Crystal & Space group & System & Theory & Remark & Result & measured \\
\hline
Pb3ZnSTe3 & R3m & - & PET-OMat-S (machine-learned potential) & - & bulk modulus B 23 GPa & - \\
CsScMnI6 & P312 & (0001) plane strained biaxially by -3% & B1WC & - & theoretical E_gap 3.0 eV & - \\
C6F8O4 & P-1 & ε_[100] = +3%, uniaxial & HSE06+D3 & - & theoretical E_gap 4.5 eV & - \\
Sr2WO4 & I4/mmm & (100) plane strained biaxially by +2% & vdW-DF3-opt2 & - & DOS within ~0.2 eV of E_F 0.319 states/eV per atom; energy relative to the unstrained structure 6.987 meV per atom; mean in-plane stress (negative in compression) 4.131 GPa & - \\
EuAgGa3 & I4mm & - & PBEsol & not the ground state & ΔE_f -0.5 eV/atom & - \\
Ga4SiC4 & P63mc & - & GLLB-SC & - & effective mass of electrons 0.29 m₀ & - \\
tin(II) sulfide & - & atomically thin sheet & HSE06@PBE & - & theoretical E_g^dir 1.887 eV & - \\
C6H8N8O8 & C2/m & at 4.5 GPa & HSE06+D3 & - & a 11.96 angstrom; b lattice parameter 9.599 angstrom; c-axis length 4.867 angstrom; crystallographic density D_x 2.135 g cm⁻³; average nearest-neighbour interatomic distance 1.192 angstrom; minimum first-shell distance around N 1.011 angstrom & C6H8N8O8 (C2/m): a = 12.194, b = 9.883, c = 5.213 Å (294 K, X-ray diffraction, on the paper's own axes) \\